First-principles data

PBEsol predicts that B1 Ga1 P4 Y2 [Pm, No. 6] (remark: without LO-TO splitting) has a highest phonon wavenumber at q = 0 (without LO–TO splitting) of 723 cm-1. MACE-MPA-0+D3(BJ) (machine-learned potential) gives As4 Rh4 S1 Se3 [Cm, No. 8] a shear modulus (VRH average) of 74.71 GPa, a VRH Young's modulus of 194.5 GPa, a highest phonon frequency at q = 0 for the cell used in the calculation of 305.7 cm-1, a ΔE_mix vs. Pmn21 RhAsS and Pmn21 RhAsSe of 6.515 meV atom⁻¹, a Poisson's ratio (Voigt–Reuss–Hill average) of 0.302 and a v_L (polycrystal) of 5.880 km s⁻¹. rMGGAC gives Ag2Al2Se3Te [C2] a calculated smallest valence-to-conduction band gap at the same k-point of 2.377 eV. r2SCAN gives AgHg2Cu3 [P-3m1] a cell volume per atom of 15.5 Å3/atom. SG4 predicts that As1 Ga1 has a cell volume per atom of 22.6 Å3/atom. When it is measured, the volume is 22.59 Å³/atom (diffraction). PET-OMat-S+D3(BJ) (machine-learned potential) gives Ga2 S2 Se2 Zn1 [C2, No. 5] a bulk modulus B_0 of 48 GPa. PBEsol+U predicts that Gd2 In1 O1 Sc1 [P4/mmm, No. 123] (remark: not the ground state) has an electronic density of states near the Fermi level (within about 0.2 eV) of 0.592 states/eV per atom, a near-E_F spin polarization of 5.51 % and a largest local spin magnetic moment μ_spin of 6.987 Bohr magnetons. GFN1-xTB (tight binding) gives SnSi9 [I-4] a cell volume per atom of 22.7 Å3/atom.